DFT results

Q: What does HSE12s give for GeSb2Te4 in R3m (+2% biaxial strain in the (0001) plane, other dimensions held)?
A: The theoretical VBM–CBM gap is 0.38 eV.

Task: estimate the WC result for AlB2-type NbB2 in P6/mmm (+3.6% shear strain between [11-20] and [0001]).
Answer: theoretical VBM–CBM gap 0.00 eV
When unstrained NbB2 (P6/mmm) is measured, the band gap is 0 eV (a metal, no gap).